DFT results

As measured, Cu1 In1 Se2 (I-42d) has a bulk modulus of 75 GPa. N12 predicts that Cu1 In1 Se2 (space group P3m1, #156) has a bulk modulus B$_0$ of 50 GPa.

DFT-PBEsol predicts that Li1 S1 (space group P$\bar{6}$m2, #187) has a cell volume per atom of 16.4 Å^3/atom.

DFT-PBEsol predicts that Ag1 Al1 Ni2 O4 (space group I$\bar{4}$2m, #121) ((110) biaxial strain, ε$_∥$ = +2.4%, ε$_⊥$ = 0) (remark: doubtful: the cells may differ in a second way, such as a distortion that only some of them made, so their differences needn't come from the stated change; without LO-TO splitting) has a top zone-centre optical mode of 667 1/cm.

PET-MAD-S 1.6 (machine-learned potential) gives InGaAl4N6 (space group P3m1) a heat of formation of -1.17 eV atom⁻¹.

In the lab, As1 Bi1 O4 (I41/a) shows a refractive index of 2.2 (β, at 589 nm, only one index listed). HSE06+BSE predicts that As1 Bi1 O4 (space group I4$_1$/a, #88) has a real part of the complex refractive index at 589 nm with excitonic effects of 2.362.

DFT-r2SCAN gives In2 La3 Si1 (space group P$\bar{3}$m1, #164) a ρλ figure of merit for c-axis transport of 25.82 10⁻¹⁶ Ω m².

HSEsol+SOC predicts that MgSc2Zn (space group P4mm) has a computed energy band gap of 0.00 eV.

r²SCAN+rVV10 predicts that Co1 Sn2 (space group I4/mcm, #140) has a N(E) within ~0.2 eV of E$_F$ of 0.441 states/eV per atom.

r²SCAN-L gives Al2 B1 Ga2 Sb5 (space group R3m, #160) a N(E) within ~0.2 eV of E$_F$ of 0.033 states/eV per atom.

DFT-r2SCAN predicts that Co1 H2 Ti2 (space group I4/mmm, #139) has a N(E) within ~0.2 eV of E$_F$ of 0.516 states/eV per atom, a spin polarization near E$_F$ of 56.77 % and a maximum local spin moment of 1.391 μB.

DFT-PBEsol predicts that Al3 As1 B1 P3 (space group Pmm2, #25) ((001) biaxial strain, ε = -0.75%) has a cell volume per atom of 18.3 Å^3/atom.

DFT-PBEsol gives CsKS2 (space group Imm2) a static ε$_r$ of 5.7.

PET-OMat-S (machine-learned potential) gives Cd3 S4 Zn1 (space group P6$_3$mc, #186) an isotropic average of the lattice thermal conductivity tensor at 300 K of 9.029 W m-1 K-1, a κ$_{lat}$ ⊥ c at 300 K of 8.530 W m-1 K-1, a lattice thermal conductivity parallel to c (300 K) of 10.03 W m-1 K-1 and a Tr(κ$_L$)/3 at 300 K with zero isotopic mass variance of 9.445 W m-1 K-1.

DFT-r2SCAN predicts that Ag2 Ge1 Te4 Zn1 (space group I$\bar{4}$2m, #121) has a computed energy band gap of 0.00 eV.

BLYP gives Lu2 Na1 Nb1 O6 (space group R3, #146) a cell volume per atom of 14.0 Å^3/atom.

PET-OMat-S (machine-learned potential) gives Ca4 H1 I1 N2 (space group R$\bar{3}$m, #166) a lowest Γ-point phonon frequency excluding acoustic modes (imaginary reported as negative) of 53.06 1/cm.

Experimentally, unstrained GeO2 (rutile, P42/mnm) has a band gap of 4.68 eV (10 K, optical absorption). DFT-r2SCAN gives alpha-PbO2-type GeO$_2$ (applied [001]–[010] shear of +3.6%) a computed minimum vertical band gap of 2.828 eV.

PET-MAD-S 1.6 (machine-learned potential) gives Nb6MoW5 (space group Imm2) a G$_{Hill}$ of 61.45 GPa, a Young's modulus (Voigt–Reuss–Hill average) of 164.3 GPa, a maximum zone-centre vibrational frequency of the computational cell of 211.1 1/cm, a ΔE$_{mix}$ vs. Fd$\bar{3}$m NbW and Fd$\bar{3}$m NbMo of 0.786 meV atom⁻¹, a Voigt-Reuss-Hill Poisson ratio ν$_{VRH}$ of 0.337 and a polycrystalline P-wave velocity of 4.409 km s⁻¹.

rMS-RPBEl predicts that CuTlTe2 (space group I-42d) (-0.5% biaxial strain in the (001) plane) has a N(E) within ~0.2 eV of E$_F$ of 0.106 states/eV per atom.

HISS gives wurtzite ZnO (space group P6$_3$mc, #186) (+1% uniaxial strain parallel to [1$\bar{1}$00]) a lowest Γ-point phonon frequency excluding acoustic modes (imaginary reported as negative) of 103.6 1/cm.

DFT-HSE06 gives Al1 Na1 S2 (space group R$\bar{3}$m, #166) a heat of formation of -1.07 eV atom⁻¹.

DFT-HSE06 predicts that Au1 Cu2 Hf3 In3 Pd3 (space group Imm2, #44) has a computed energy band gap of 0.00 eV.

In experiments on SrTa2O6 (Pnma), the volume is 13.12 Å³/atom (diffraction). DFT-PBEsol predicts that SrTa2O6 (space group C2/m) has a cell volume per atom of 14.6 Å^3/atom.

DFT-r2SCAN gives Al2 As1 Ga3 N4 (space group R3m, #160) a lowest Γ-point phonon frequency excluding acoustic modes (imaginary reported as negative) of 40.56 1/cm.

DFT-PBEsol predicts that chalcopyrite AgAlTe$_2$ (-1.6% uniaxial strain parallel to [110]) has a strain energy of 1.196 meV atom⁻¹ and a uniaxial stress (tension positive) of -0.798 GPa.

DFT (LDA) gives MgZnAsI (space group R-3m) a conduction-band effective mass of 0.30 m₀.

DFT-r2SCAN gives Cu5 F8 La1 (space group I$\bar{4}$m2, #119) (remark: without LO-TO splitting) a top zone-centre optical mode of 528 1/cm.

DFT-r2SCAN predicts that Cu4 Sb2 Sr1 (space group R$\bar{3}$m, #166) has a computed energy band gap of 0.00 eV.

DFT-PBEsol predicts that Ta1 Ti5 (space group P$\bar{1}$, #2) has a lowest Γ-point phonon frequency excluding acoustic modes (imaginary reported as negative) of -45.94 1/cm.

DFT-PBEsol gives ZrHfMo (space group P3m1) a heat of formation of 0.02 eV atom⁻¹.

DFT-r2SCAN gives Ag3 Ca2 Sn1 (space group R$\bar{3}$m, #166) a heat of formation of -0.36 eV atom⁻¹.

DFT-r2SCAN predicts that Ti6HfAl (space group P-6m2) (+1% biaxial strain in the (0001) plane) has a perpendicular strain ε$_⊥$ along the (0001) normal of -0.652 %.